First-principles data

SnZrBa₂O₆ (space group P4/mmm, No. 123), In_Zr defect, 1-in-4 replacement | DFT (PBEsol) (remark: doubtful) | net spin moment of the cell: 0.321 μB | largest spin moment on one atom: 0.029 μB
ordered Sn₀.₅Ge₀.₅Se₂, free-standing 2D crystal | DFT (r2SCAN) | ionization potential: 6.11 eV
PtMg₂Si, (101̄0) slab, film thickness ~7 Å, plane indexed on the ordered lattice, Cd replacing the outermost Mg atoms | DFT (PBEsol) | mean distance to the nearest neighbour: 2.563 Å | height between the outermost atoms: 7.154 Å | distance from a replaced site to the nearest atom of the rest of the film: 2.866 Å
BiSb₃Se₂Te₄, free-standing 2D crystal | DFT (PBE) | electron affinity: 4.28 eV
ordered YTa₀.₅Nb₀.₅O₄ (space group C2, No. 5), Nbᵢ⁰ defect, 24 atoms per supercell, pure elements as reference | DFT (PBE) (remark: doubtful: it includes the strain energy of another functional's geometry) | formation energy: 4.19 eV
(100)-oriented ordered Zr₀.₅Ti₀.₅GeSi surface (space group C2, No. 5), 6.6 Å thick film | DFT (PBEsol) | surface energy: 1.73 J/m²
A15 IrMo₃, Pt_Ir defect, doped with 25% platinum | DFT (r2SCAN) | density of states within about 0.4 eV of the Fermi level: 1.040 states/eV per atom
(010)-oriented CoNaO₂ surface (space group Pmmn, No. 59), 6.5 Å thick film | PET-OMat-S (machine-learned potential) | surface energy: 0.27 J/m²
(112̄0)-oriented WSiC₂ surface (space group P3m1, No. 156), 9.3 Å thick film | optB86b-vdW (remark: doubtful: it includes the strain energy of another functional's geometry) | surface energy: 2.38 J/m²
SnGeSi4O12 (space group C222) | DFT (PBEsol) | volume: 15.4 Å³ per atom
(112̄0)-oriented AlTlSSe surface (space group R3m, No. 160), 3.7 Å thick film | DFT (LDA) | ionization potential: 5.90 eV
MnCo2Pd (space group P4mm) | PET-OMat-S (machine-learned potential) | formation energy: 0.00 eV per atom
WNbS₄ (space group P6̄m2, No. 187), V_S⁰ defect (next to 3 W), 24-atom supercell | DFT (PBE) | density of states within about 0.4 eV of the Fermi level: 0.421 states/eV per atom
zinc-blende AlAs (space group F-43m) | DFT (r2SCAN) | volume: 22.9 Å³ per atom [observed: volume = 22.67 Å³/atom (diffraction)]
(100)-oriented GeSi₅ surface (space group I4̄m2, No. 119), 3.9-Å-thick slab passivated with hydrogen | HSE06@PBE | electron affinity: 2.59 eV
(001)-oriented rock-salt PbSe surface, 18.6 Å thick film | MACE-MPA-0 (machine-learned potential) | surface energy: 0.16 J/m²
(112̄0)-oriented NbScC₂ surface (space group R3̄m, No. 166), 6.4 Å thick film | DFT (PBEsol) | mean distance to the nearest neighbour: 2.082 Å | distance between the film's outermost nuclei: 4.706 Å | shortest distance between two atoms: 2.020 Å
Si2CGe (space group R3m), (11-20) surface, 5.2 Å film | DFT (PBE) | mean distance to the nearest neighbour: 2.002 Å | distance between the film's outermost nuclei: 4.768 Å | shortest distance between two atoms: 1.806 Å
(110)-oriented ZnPtY surface (space group I4mm, No. 107), 5.0 Å thick film | MACE-MPA-0 (machine-learned potential) | surface energy: 0.75 J/m²
PbSiC2 (space group P63mc), (11-20) surface, 3.4 Å film | DFT (PBE) | surface energy: 0.87 J/m²
face-centered cubic Pt, V_Pt⁰ defect, 27-atom supercell | DFT (PBEsol) | density of states within about 0.4 eV of the Fermi level: 1.439 states/eV per atom
(001)-oriented rock-salt InTe surface, 15.7 Å thick film | PW91 | density of states within about 0.2 eV of the Fermi level: 0.482 states/eV per atom
hcp Ru (space group P63/mmc), (0001) surface, 4.3 Å film | DFT (r2SCAN) | work function: 5.03 eV [observed: work function = 5.4 eV ((0001) face)]
InSc₂Y₃N₆ (space group P2/m, No. 10) | hybrid DFT (HSE06) | calculated widest gap near the Fermi level: 1.567 eV | calculated gap between filled and empty levels: 1.567 eV
GaBNP (space group P6̄m2, No. 187), O_N defect, doped with 25% oxygen | SCAN | calculated gap between filled and empty levels: 0.000 eV
SiGe7 (space group P-43m) | hybrid DFT (HSE06) | calculated band gap: 0.87 eV
TiBa₃O₅ (space group I4/mcm, No. 140), V_Ba⁰ defect (10-fold site), 36-atom supercell | PBE0 | calculated widest gap near the Fermi level: 4.245 eV | calculated gap between filled and empty levels: 0.000 eV | net spin moment of the cell: 2 μB | largest spin moment on one atom: 0.419 μB
Mo₂WC₃ (space group Cm, No. 8) | DFT (r2SCAN) | volume: 10.4 Å³ per atom
(112̄0)-oriented GaIn₂As₃ surface (space group P3m1, No. 156), 10.7 Å thick film | DFT (r2SCAN) | surface energy: 0.56 J/m²
PdRuGeSi (space group P2₁, No. 4) | PET-MAD-S 1.6 (machine-learned potential) | shear modulus (Hill average): 74.32 GPa | Young's modulus (Hill average): 196.1 GPa | Poisson's ratio (Hill average): 0.320 | longitudinal speed of sound in a polycrystal: 5.516 km/s | transverse speed of sound in a polycrystal: 2.841 km/s | elastic Debye temperature: 393.9 K
Sn2SiGe3 (space group P3m1), (11-20) surface, 8.4 Å film, hydrogen-capped | DFT (PBEsol) | distance between the film's outermost nuclei other than H: 6.463 Å | shortest distance between two atoms other than H: 2.394 Å
CuPt-ordered Ga₀.₅Al₀.₅As | HSE06@PBE | calculated smallest direct gap: 1.614 eV